DFT (r2SCAN) predicts that V4AlTe8 (F-43m, #216) has a largest spin moment on one atom of 1.886 μB.
DFT (PBEsol) gives Sb3Se2 (P-421m, #113) a density of 6.055 g/cm³, a mean distance to the nearest neighbour of 2.636 Å, a lattice constant a of 7.084 Å, a lattice constant c of 5.718 Å and a mean distance from the Sb site to its first shell of neighbours of 3.099 Å.
PET-MAD-S 1.6 (machine-learned potential) gives LiBiBr6 (R-3, #148) a lowest optical phonon at the zone centre (negative if imaginary) of 35.11 cm⁻¹.
DFT (r2SCAN) gives ZrTi4Nb3N8 (R3m, #160) (+2% [0001] uniaxial strain) a computed band gap of 0.00 eV.
SevenNet-0 (machine-learned potential) gives VNiSi (F-43m, #216) a bulk modulus of 171 GPa.
DFT (PBEsol) predicts that ordered Ga0.5Al0.5As (P3m1, #156) has a volume of 22.8 Å³/atom.
PET-OMAD-S (machine-learned potential) predicts that LiInO2 (I41/amd) (+2% uniaxial strain along [001]) (remark: without LO-TO splitting) has a highest zone-center phonon of 563 cm-1.
MACE-MPA-0 (machine-learned potential) predicts that ScInO2Se (P2/m, #10) has a shear modulus (Hill average) of 39.27 GPa and a Young's modulus (Hill average) of 100.3 GPa.
PET-OMAD-S (machine-learned potential) predicts that GeSiN2O (Cm, #8) (+1.2% [001] uniaxial strain) has an energy relative to the unstrained cell of 1.452 meV/atom and a uniaxial stress, positive in tension of 3.083 GPa.
DFT-LDA gives a 2D form of Mo3S4Se2 (remark: doubtful) an ionization potential of 6.21 eV.
PBE+D3(BJ) predicts that In2NAs (P-4m2) has a volume of 21.7 Å³/atom.
DFT (PBEsol) predicts that TaSiC2 (P3m1, #156) ((0001) in-plane biaxial strain of +3%, no out-of-plane cell relaxation) has a mean distance to the nearest neighbour of 1.991 Å, a shortest distance from C to its first shell of neighbours of 1.898 Å and a longest distance from C to its first shell of neighbours of 2.147 Å.
DFT (r2SCAN) predicts that a 2D form of GaS (both in-plane lattice constants changed by +4.8%) (remark: without LO-TO splitting) has a highest zone-center phonon of 340 cm-1.
PET-OMAD-S (machine-learned potential) predicts that Ag3Bi3AuSb (Pmm2, #25) (remark: without LO-TO splitting) has a highest zone-center phonon of 131 cm-1.
MACE-MPA-0 (machine-learned potential) gives NiAs-type NiBi (remark: without LO-TO splitting) a highest zone-center phonon of 184 cm-1.
DFT-LDA gives ordered VTa0.5Nb0.5O4 (C2/m, #12) a lattice constant a of 9.288 Å, a lattice constant b of 5.876 Å, a lattice constant c of 4.643 Å, a density of 6.603 g/cm³, a mean distance to the nearest neighbour of 1.955 Å and a β of the conventional cell of 90.76 °.
DFT (PBE) gives RbKDy2S4 (C2/m) a density of states within about 0.2 eV of the Fermi level of 1.207 states/eV per atom, a spin polarisation near the Fermi level of -100 % and a largest spin moment on one atom of 4.814 μB.
DFT (PBEsol) gives YScGaN3 (Imm2, #44) ((001) in-plane biaxial strain of +3%, no out-of-plane cell relaxation) a computed smallest direct gap of 1.524 eV.
MACE-MPA-0 (machine-learned potential) gives AgMnP (P-62m, #189) a lowest optical phonon at the zone centre (negative if imaginary) of -74.18 cm⁻¹.
DFT (r2SCAN) predicts that InBSbAs (Pmm2) has a density of states at the Fermi level of 0.482 states/eV per atom and a mean Fermi velocity of 6.291 10⁵ m/s.
DFT (r2SCAN) gives Sn2CGe (R3m, #160) (remark: doubtful: it includes the strain energy of another functional's geometry) a formation energy of 0.41 eV/atom.
DFT (PBEsol) predicts that K2NiF4-type Sr2SnO4 (I4/mmm, #139) (-2% biaxial strain parallel to (100)) has an electron effective mass of 0.36 m_e.
Experiment gives unstrained Fe0.5Ni0.5 (alloy, Fm-3m) a saturation moment per atom of 1.69 μB (experimental value quoted from Swartzendruber et al.). DFT (PBEsol) gives L10 NiFe (P4/mmm, #123) (-1.5% biaxial strain parallel to (001)) a magnetic moment of 1.53 μB/atom.
DFT-LDA predicts that Pd2InP (Pmn21) has a density of states within about 0.2 eV of the Fermi level of 0.280 states/eV per atom.
SevenNet-l3i5 (machine-learned potential) gives BaPbAl4Te8 (P422, #89) (+1.5% biaxial strain parallel to (001)) an energy relative to the unstrained cell of 2.196 meV/atom and a mean in-plane stress, positive in tension of 0.645 GPa.
DFT (PBEsol) gives Co3NiSi8 (Pmmm, #47) (+2% biaxial strain parallel to (001)) an energy relative to the unstrained cell of 9.896 meV/atom and a mean in-plane stress, positive in tension of 5.955 GPa.
PET-OMAD-S (machine-learned potential) predicts that ordered Sc0.8Al0.2N (C2/m, #12) has a formation energy of -1.90 eV/atom.
Experiment gives NaO4I (scheelite structure, I41/a) at ambient pressure a static permittivity of 6.3 (polycrystal, 298 K). DFT (PBE) predicts that scheelite-type NaO4I (I41/a) (at 12 GPa) has a static dielectric constant of 12.6.
PET-OMAD-S (machine-learned potential) gives AgCuPdSn (R3m, #160) (external pressure of 9 GPa) a volume of 14.9 Å³/atom.
SevenNet-l3i5 (machine-learned potential) gives TaRu2Ag (Fm-3m) a volume of 15.9 Å³/atom.
DFT (PBE) gives Ba2ZrMnO6 (P4/mmm, #123) (remark: not the ground state) a magnetic moment of 0.30 μB/atom.
PBE+U predicts that Ca4Mn6O13 (Fmm2, #42) has a volume of 14.7 Å³/atom.